## MgLaPd2 (space group R-3m), neutral Pd vacancy, supercell of 64 atoms
N12 results
near-Fermi-level density of states (DOS, window half-width ≈ 0.4 eV): 0.550 states/eV per atom

## In5AlAs6 (space group P-1), neutral In-on-Al antisite, 48-atom cell
OFR2 results
near-Fermi-level density of states (DOS, window half-width ≈ 0.4 eV): 0.489 states/eV per atom

## L12 Pt3In (space group Pm-3m), Ir substituting for Pt, 1 in 24
HSE12s results
near-Fermi-level density of states (DOS, window half-width ≈ 0.4 eV): 0.546 states/eV per atom

## CoPdNi14 (space group Amm2), neutral Ni vacancy (site 4 of 7), 48-atom cell, from the pure elements
DFT-PBEsol results
ΔEf: 1.50 eV

## InGaTe, (11-20) film, about 8 Å thick, with Sc for the outermost In
HSE12 results
remark: doubtful
workfunction: 4.77 eV

## Y2HfN3 (space group I4/mmm), Ta substituting for Y, site fraction 1/10
DFT-HSE06 results
near-Fermi-level density of states (DOS, window half-width ≈ 0.4 eV): 0.171 states/eV per atom

## Mg2Pb2SnS5 (space group R3m)
PET-OMat-S (machine-learned potential) results
wavenumber of the lowest-lying optical phonon at the Brillouin zone centre (negative if imaginary): 34.52 cm⁻¹

## BaAgVTe3 (space group P21/m), (001) surface, 9.5 Å thick layer
HISS results
remark: doubtful
calculated bandgap energy: 1.03 eV

## MnFe2PdNi2, (110)-oriented film, around 7 Å in thickness, indices relative to the ordered structure's axes, outermost Mn exchanged for V
DFT-r2SCAN results
near-Fermi-level density of states (DOS, window half-width ≈ 0.2 eV): 0.774 states/eV per atom
max. atomic spin moment ms: 3.605 Bohr magnetons

## In4Ga3N7 (space group I-4m2)
MACE-MPA-0 (machine-learned potential) results
K0: 124 GPa

## MgHg3Te4 (space group Pmn21), neutral Te-on-Hg antisite (site 2 of 2), 32-atom cell, from the pure elements
DFT-r2SCAN results
ΔEf: 1.68 eV

## zinc(II) selenide (ZnSe) (space group P4/nmm)
rVV10 results
volume: 23.0 Å³/atom
measured: ZnSe (F-43m): volume = 22.76 Å³/atom (diffraction)

## Cs2AuBi (space group Cmcm), neutral interstitial Cs, 32-site supercell, all Δμ = 0 relative to the elemental phases
SevenNet-0 (machine-learned potential) results
ΔEf: 0.29 eV

## Co2Pt3Ni4 (space group C2/m)
r2SCAN+rVV10 results
near-Fermi-level density of states (DOS, window half-width ≈ 0.2 eV): 0.828 states/eV per atom
DOS spin polarization near EF: -68.93 %
max. atomic spin moment ms: 2.123 Bohr magnetons

## LaY3O6 (space group R3), neutral Li interstitial, 30-atom cell
DFT-r2SCAN results
net spin magnetic moment per cell: 1 Bohr magnetons
max. atomic spin moment ms: 0.090 Bohr magnetons

## NbMo3C2N2 (space group P-6m2), neutral C-on-N antisite defect, supercell of 32 atoms
DFT-r2SCAN results
mean outward NN displacement Δr around the defect: -0.008 Å
maximum host-atom displacement Δr_max: 0.021 Å